Q: What does r2SCAN+U give for Mn3B7O13Br (F-43c)?
A: The net spin moment is 0.00 Bohr magnetons per atom.

Q: What does r2SCAN give for tetragonal Y$_2$MnPt$_4$Ga$_3$ (#115)?
A: The net spin moment is 0.00 Bohr magnetons per atom.

Q: What does r2SCAN+rVV10 give for monoclinic C$_{16}$H$_{12}$FeN$_8$ (#15)?
A: The net spin moment is 0.00 Bohr magnetons per atom.

Task: estimate the r2SCAN+U result for CsGdMnO3 (Cmcm).
Answer: net spin moment 0.00 Bohr magnetons per atom

Q: What does r2SCAN+U give for orthorhombic CsTiVF$_6$ (#74)?
A: The net spin moment is 0.44 Bohr magnetons per atom.

Task: estimate the r2SCAN result for cubic Co$_7$Pt (#225).
Answer: net spin moment 1.73 Bohr magnetons per atom

Task: estimate the r2SCAN+U+rVV10 result for tetragonal Ag$_2$FeI$_4$ (#121).
Answer: net spin moment 0.00 Bohr magnetons per atom

Q: What does r2SCAN+rVV10 give for C16H11MnN4O3 (P-1)?
A: The net spin moment is 0.00 Bohr magnetons per atom.

Task: estimate the r2SCAN+U result for Ag2FeCrO4 (P-3m1).
Answer: net spin moment 0.38 Bohr magnetons per atom

Task: estimate the r2SCAN result for monoclinic LaYMg (#12).
Answer: net spin moment 0.13 Bohr magnetons per atom

Q: What does r2SCAN give for MoCrRuPt (Pmmm)?
A: The net spin moment is 0.41 Bohr magnetons per atom.

Q: What does r2SCAN give for orthorhombic Fe$_2$B (#70)?
A: The net spin moment is 1.57 Bohr magnetons per atom.
When Fe2B (I4/mcm) is measured, the net moment is 1.27 μB/atom (at a low temperature, by magnetometry, on a single crystal).

Task: estimate the r2SCAN result for rhombohedral Zr$_3$Fe$_8$Zn (#160).
Answer: net spin moment 1.25 Bohr magnetons per atom

Q: What does r2SCAN give for tetragonal SrCu$_2$(BO$_3$)$_2$ (#140)?
A: The net spin moment is 0.00 Bohr magnetons per atom.

Task: estimate the r2SCAN+U result for MnSb2O6 (P321).
Answer: net spin moment 0.19 Bohr magnetons per atom
In the lab, MnSb2O6 (P321) shows a saturation moment per atom of 0.5444 μB (trigonal chiral layered, powder, in a saturating field, 2.4 K, pulsed-field magnetisation).

Task: estimate the r2SCAN result for orthorhombic Ba$_3$Sr$_3$Ca$_2$ (#47).
Answer: net spin moment 0.00 Bohr magnetons per atom

Task: estimate the r2SCAN+rVV10 result for orthorhombic KCeCoSe$_3$ (#63).
Answer: net spin moment 0.00 Bohr magnetons per atom

Task: estimate the r2SCAN+U result for tetragonal Ta$_2$WO$_6$ (#136).
Answer: net spin moment 0.00 Bohr magnetons per atom

Q: What does r2SCAN give for Sc10RuZn3 (P63/mmc)?
A: The net spin moment is 0.12 Bohr magnetons per atom.

Task: estimate the r2SCAN result for Ba5Ag2In (I4/mcm).
Answer: net spin moment 0.05 Bohr magnetons per atom

Task: estimate the r2SCAN+U result for Ag2Cu3Cl8 (C2/m).
Answer: net spin moment 0.00 Bohr magnetons per atom

Q: What does r2SCAN give for orthorhombic ScZrTi (#63)?
A: The net spin moment is 0.00 Bohr magnetons per atom.

Q: What does r2SCAN+U give for orthorhombic Li$_4$CrO$_4$ (#63)?
A: The net spin moment is 0.22 Bohr magnetons per atom.

Q: What does r2SCAN give for monoclinic YSc$_5$ (#8)?
A: The net spin moment is 0.68 Bohr magnetons per atom.

Task: estimate the r2SCAN+U result for trigonal K$_3$Mg$_2$NiF$_9$ (#164).
Answer: net spin moment 0.00 Bohr magnetons per atom

Q: What does r2SCAN give for CaBiRhO6 (P-31c)?
A: The net spin moment is 0.00 Bohr magnetons per atom.

Q: What does r2SCAN+rVV10 give for monoclinic K$_2$TlUSe$_4$ (#10)?
A: The net spin moment is 0.00 Bohr magnetons per atom.

Q: What does r2SCAN give for hexagonal VRuB (#189)?
A: The net spin moment is 0.17 Bohr magnetons per atom.

Q: What does r2SCAN give for tetragonal ZrTiFe$_2$ (#123)?
A: The net spin moment is 0.34 Bohr magnetons per atom.

Task: estimate the r2SCAN result for monoclinic Na$_2$Ce$_2$CrS$_6$ (#12).
Answer: net spin moment 0.36 Bohr magnetons per atom

Task: estimate the r2SCAN+rVV10 result for monoclinic C$_{10}$H$_{10}$CoN$_{12}$O$_2$ (#14).
Answer: net spin moment 0.09 Bohr magnetons per atom

Task: estimate the r2SCAN+rVV10 result for hexagonal Y$_6$AuBi$_2$ (#189).
Answer: net spin moment 0.58 Bohr magnetons per atom